tetragonal PdSrP (#109) (under uniaxial strain of -1% in the [100] direction) was studied in MACE-MPA-0 (machine-learned potential), where its mean atomic volume equals 22.0 Å^3/atom.

Within PET-OMat-S (machine-learned potential), orthorhombic Ag2SiSe3 (#36) is found to have a mean atomic volume of 25.5 Å^3/atom.

ZnHg2TeSSe (P21) was studied in r2SCAN meta-GGA, where its mean atomic volume equals 27.6 Å^3/atom.

rhombohedral Zn3Mg2S2Se3 (#160) was studied in PET-OMat-S (machine-learned potential), where its mean atomic volume equals 23.5 Å^3/atom.

monoclinic ordered Hf0.5Ti0.5Se2 (#10) was studied in DFT-LDA, where its mean atomic volume equals 21.4 Å^3/atom.

Within HSE06 hybrid DFT, triclinic CsSiSe3 (#2) is found to have a mean atomic volume of 34.8 Å^3/atom.

tetragonal Zn2Ag4Ca (#139) was studied in HISS, where its mean atomic volume equals 18.9 Å^3/atom.

hexagonal AgZrIn (#194) was studied in r2SCAN meta-GGA, where its mean atomic volume equals 20.4 Å^3/atom.

monoclinic SrGeNb2O8 (#12) ((001) in-plane biaxial strain of -1%) was studied in r2SCAN meta-GGA, where its mean atomic volume equals 14.8 Å^3/atom.

rhombohedral AlGaPdLa (#160) was studied in DFT (PBEsol), where its mean atomic volume equals 21.1 Å^3/atom.

Within PET-OMat-S+D3(BJ) (machine-learned potential), monoclinic ZrK2Cl2I4 (#12) is found to have a mean atomic volume of 35.8 Å^3/atom.

trigonal zinc(II) oxide (#156) ((0001) in-plane biaxial strain of -2.4%) was studied in PET-OMat-S (machine-learned potential), where its mean atomic volume equals 12.1 Å^3/atom. In experiments on unstrained ZnO (P63mc), the volume is 11.90 Å³/atom (293 K, diffraction).

Within mBEEF, rhombohedral Fe3Cd2Si (#166) ((0001) in-plane biaxial strain of +2.4%) is found to have a mean atomic volume of 15.0 Å^3/atom.

trigonal Al2NP (#156) was studied in DFT-LDA, where its mean atomic volume equals 14.7 Å^3/atom.

monoclinic WSTe (#6) was studied in HSE06+D3(BJ), where its mean atomic volume equals 20.5 Å^3/atom.

orthorhombic ZnPbS2 (#31) (under an applied pressure of 1 GPa) was studied in r2SCAN meta-GGA, where its mean atomic volume equals 25.2 Å^3/atom.